First-principles data

r2SCAN meta-GGA run on thorium diantimonide (ThSb2) (space group #129), (110) biaxial strain, ε = -0.75% finished: cell volume per atom = 29.5 A^3/atom [experiment: unstrained ThSb2 (P4/nmm): volume 28.97 Å³/atom (diffraction)]
DFT (PBEsol) run on Ba3HfSn2O9 (space group #123) finished: cell volume per atom = 14.2 A^3/atom
PET-MAD-S 1.6 (machine-learned potential) run on Ge7C (space group #215) finished: cell volume per atom = 19.7 A^3/atom
SevenNet-l3i5 (machine-learned potential) run on Al3N2Sb (space group P3m1) finished: cell volume per atom = 15.7 A^3/atom
DFT (PBE) run on ordered Cd0.5Zn0.5Te (space group #160) finished: cell volume per atom = 33.3 A^3/atom
SevenNet-0 (machine-learned potential) run on rutile-type zirconium oxide finished: cell volume per atom = 13.3 A^3/atom [experiment: ZrO2 (P21/c): volume 11.72 Å³/atom (diffraction)]
DFT (PBEsol) run on SnPtCo2O4 (space group #12), (001) biaxial strain, ε = +0.8% finished: cell volume per atom = 10.9 A^3/atom
r2SCAN meta-GGA run on Hf2GeSiO8 (space group I-4) finished: cell volume per atom = 10.0 A^3/atom
DFT (PBE) run on TiNiSi2 (space group #123), +0.8% uniaxial deformation along [001] finished: cell volume per atom = 12.9 A^3/atom
PBE+D3(BJ) run on ordered W0.5Mo0.5S2 (space group #187) finished: cell volume per atom = 17.3 A^3/atom
DFT (PBEsol) run on ordered Ga0.25In0.25Al0.5N (space group #123) finished: cell volume per atom = 9.8 A^3/atom
PBE+U run on RbMnO2 (space group #1) finished: cell volume per atom = 18.1 A^3/atom